Computed values

BEEF-vdW predicts that MgZn3S2Se2 [R3m] (+1% [0001] uniaxial strain, lateral dimensions fixed) has a computed Eg^dir of 1.375 eV.
HISS gives Ag3AsSe4 [P-43m] (-2.4% biaxial strain in the (111) plane, other dimensions held) (remark: doubtful) a computed Eg^dir of 1.159 eV.
HISS gives NaBaAgGeSe4 [I-4] (in the NaBaAgSnSe4 lattice) a computed Eg^dir of 2.485 eV.
In the lab, HfS0.5Se1.5 (alloy, P-3m1) shows a band gap of 1.35 eV (300 K, optical absorption edge). M06-SX gives ordered HfS0.5Se1.5 [C2/m] a computed Eg^dir of 1.494 eV.
rMS-RPBEl predicts that CsRbPb2STe2 [Cm] ([001], [010] shear strain component = +1.8%) has a computed Eg^dir of 1.518 eV.
HISS gives Ag2TaAsO6 [P-1] (on the lattice of Ag2VAsO6) a computed Eg^dir of 4.177 eV.
r2SCAN+D3(BJ)-ATM predicts that BaMgS2O8 [R-3] has a computed Eg^dir of 7.069 eV.
HSE06+D3 gives BSeCl [Amm2] (+2% [010] uniaxial strain, lateral dimensions fixed) a computed Eg^dir of 2.966 eV, an E(ε) − E(0) of 0.231 meV atom⁻¹ and a stress along the uniaxial loading direction (positive for tension) of 0.191 GPa.
LDA (VWN) predicts that RbCl2F [P4/mmm] (+1% uniaxial strain along [100], other dimensions held) has a computed Eg^dir of 2.412 eV.
DFT-PBEsol gives Th4N4BrCl3 [I4mm] a computed Eg^dir of 2.544 eV.
DFT (r2SCAN) predicts that RbLiGa2S4 [I-4] (+3% biaxial strain in (100), no Poisson relaxation) has a computed Eg^dir of 2.814 eV.
PBE0-1/3 predicts that ordered ZnS0.5Te0.5 [P3m1] has a computed Eg^dir of 2.504 eV.
DD-r2SCANH gives Fr2NaGaCl5F [I4mm] ([110], [001] shear strain component = +5.4%) a computed Eg^dir of 6.353 eV.
PBE0 predicts that CaBeF4 (calcium fluoroberyllate) [I4_1/a] ([110], [001] shear strain component = +3.6%) has a computed Eg^dir of 11.14 eV, an E(ε) − E(0) of 1.880 meV atom⁻¹ and a σ_shear of 1.522 GPa.
DFT (LDA) gives CdIn2SiO6 [R-3] a computed Eg^dir of 1.581 eV.
hybrid DFT (HSE06) gives Li2PbGeS3Se [Cm] a computed Eg^dir of 3.018 eV.
GW (G0W0@PBE) predicts that TiGeO4 [I-4m2] has a computed Eg^dir of 4.485 eV.
hybrid DFT (HSE06) predicts that CaSnSSe [Pmm2] has a computed Eg^dir of 0.403 eV.
DFT-PBEsol gives YGaAl2N4 [Pmm2] (+3.6% [010] uniaxial strain, lateral dimensions fixed) a computed Eg^dir of 2.319 eV.
In experiments on unstrained GaPO4 (P3121), the band gap is 7.1 eV. PBEsol+D3 predicts that GaPO4 (gallium orthophosphate) [I-4] (+0.5% uniaxial strain parallel to [110]) has a computed Eg^dir of 5.038 eV.
evGW@r2SCAN gives HgSb2Se2Cl2 [C2/m] (+2.4% biaxial strain in (001), no Poisson relaxation) a computed Eg^dir of 2.131 eV.
As measured, unstrained ZnSe (F-43m) has a band gap of 2.58 eV (298 K, direct). AM05 predicts that zinc-blende ZnSe [F-43m] (-1.5% uniaxial strain along [001]) has a computed Eg^dir of 1.242 eV.
DD-RSH-CAM predicts that ordered Cs0.75Rb0.25Br [Cmmm] (+3% [001] uniaxial strain, lateral dimensions fixed) has a computed Eg^dir of 7.547 eV.
hybrid DFT (HSE06) gives MgBePb2P4 [I-4] a computed Eg^dir of 0.919 eV and a mh* (harmonic average over directions) of 0.202 m_0.
hybrid DFT (HSE06) gives Mg2HgO3 [Pmmm] (remark: doubtful) a computed Eg^dir of 1.304 eV.
hybrid DFT (HSE06) predicts that SO2 [Ama2] has a computed Eg^dir of 6.362 eV.
DFT-PBEsol gives LiSc2TaO6 [R3] (under biaxial strain of +0.75% in the (0001) plane) a computed Eg^dir of 4.268 eV.
hybrid DFT (HSE06) gives InGa4As4P [Imm2] a computed Eg^dir of 1.271 eV.
hybrid DFT (HSE06) predicts that Rb2NbSeCl5 [I4mm] has a computed Eg^dir of 2.612 eV.
In the lab, unstrained SnS2 (CdI2 type (C6), P-3m1) shows a smallest direct gap of 2.88 eV (direct transition, optical absorption). MGGAC gives 2H-tin(IV) sulfide [P-3m1] (+1.6% [11-20] uniaxial strain, lateral dimensions fixed) a computed Eg^dir of 2.747 eV.
evGW0@r2SCAN predicts that B2AsSb [R3m] (+3% uniaxial strain parallel to [1-100]) has a computed Eg^dir of 1.799 eV.
GW (G0W0@r2SCAN) predicts that AlGeO3 [P-31m] (at 5 gigapascals) has a computed Eg^dir of 6.657 eV.